Simulation summary

cubic Al3GaAs4 (No. 215), +4.5% biaxial strain in the (111) plane, other dimensions held
functional: HSE06
theoretical smallest direct gap: 1.237 eV
expt.: unstrained Ga0.25Al0.75As (alloy, F-43m): smallest direct gap = 2.42 eV (300 K, Schottky barrier photoresponse)

wurtzite AlP
functional: LDA
theoretical smallest direct gap: 2.284 eV
expt.: AlP (F-43m): smallest direct gap = 3.62 eV (experimental value from Madelung's handbook)

hexagonal Li3Bi (No. 194), +1.6% uniaxial strain along [11-20]
functional: GW (G0W0 from PBE)
theoretical smallest direct gap: 1.430 eV

BiInSb2S6 (R3m), at 2 GPa
functional: HSE03
theoretical smallest direct gap: 0.637 eV

Sn3SiC4 (P-43m), +1% biaxial strain in the (001) plane
functional: HSE06@PBE
theoretical smallest direct gap: 2.293 eV

Al2B4N5P (P3m1), at 1.5 GPa
functional: r2SCAN+D3(BJ)
theoretical smallest direct gap: 0.669 eV

tetragonal Sr3Zr2SnO9 (No. 123)
functional: PBEsol
theoretical smallest direct gap: 3.277 eV

SnGeSi4 (Imm2)
functional: PBE
theoretical smallest direct gap: 0.304 eV

AgCuS (Cmcm)
functional: HSE06
remark: doubtful: the step to a band edge, which was taken from another method's bands, may not hold here
theoretical smallest direct gap: 1.031 eV
expt.: AgCuS (room-temperature orthorhombic (beta), Cmc21): band gap = 0.9 eV (optical diffuse reflectance)

Cd3S2Se (Cm), -1.5% biaxial strain in the (100) plane
functional: PBEsol
theoretical smallest direct gap: 0.771 eV

monoclinic W2SSe3 (No. 12), +3% biaxial strain in the (100) plane
functional: HSE06@PBE
theoretical smallest direct gap: 1.734 eV

LuYAl2O6 (R32)
functional: r²SCAN
theoretical smallest direct gap: 5.993 eV

triclinic CdZnNbVO7 (No. 1)
functional: PBEsol0
theoretical smallest direct gap: 5.085 eV

monoclinic SnTi2O6 (No. 5)
functional: WC
theoretical smallest direct gap: 3.458 eV

tetragonal ZrPCl (No. 115), at 2 GPa
functional: vdW-DF-cx
theoretical smallest direct gap: 0.662 eV

hexagonal ScGaO3 (No. 194), +2.4% biaxial strain in the (11-20) plane
functional: rev-vdW-DF2
theoretical smallest direct gap: 2.779 eV